DFT results

Measurements on unstrained GeO2 (rutile, P42/mnm) find a band gap of 4.68 eV. Within GW (G₀W₀@PBE), rutile GeO2 in P42/mnm (+2.4% biaxial strain in the (001) plane) is found to have a computed lowest direct band-gap energy E$_{dir}$ of 3.376 eV.
Measurements on unstrained ZrN (Fm-3m) find a volume of 11.99 Å³/atom (diffraction). Within SevenNet-l3i5 (machine-learned potential), ZrN (zirconium mononitride) in P6$_{3}$/mmc (-2% uniaxial strain along [1-100]) is found to have a volume of 12.2 Å³/atom.
In experiments on unstrained Li2S (Fm-3m), the volume is 15.62 Å³/atom (diffraction). cubic lithium sulphide (-1% biaxial strain in the (001) plane) was studied in GGA-PBEsol, where its volume equals 14.8 Å³/atom.
Within GGA-PBEsol, CsCl-type PtSc is found to have a direction-averaged Drude plasma frequency of 7.301 eV and a direction-averaged ρλ of 7.195 10⁻¹⁶ Ω m².
SbGaN2 in P3m1 was studied in GGA-PBE, where its ρ equals 5.346 g/cm³, its ⟨d$_{NN}$⟩ equals 2.033 angstrom, its unit-cell parameter a equals 3.264 angstrom, its lattice parameter c equals 7.389 angstrom and its average Sb-site bond length (4 nearest neighbors) equals 2.441 angstrom.
Within rev-vdW-DF2, a sheet of GeSc2Se2Te2 is found to have a computed bandgap of 0.20 eV.
A 2D slab of MoW$_{2}$S$_{3}$Se$_{3}$ was studied in GGA-PBE, where its computed bandgap equals 1.60 eV.
Within GFN1-xTB (tight binding), NiCo$_{3}$GeSi$_{3}$ in R3 (+1% biaxial strain in the (0001) plane) is found to have a volume of 11.8 Å³/atom.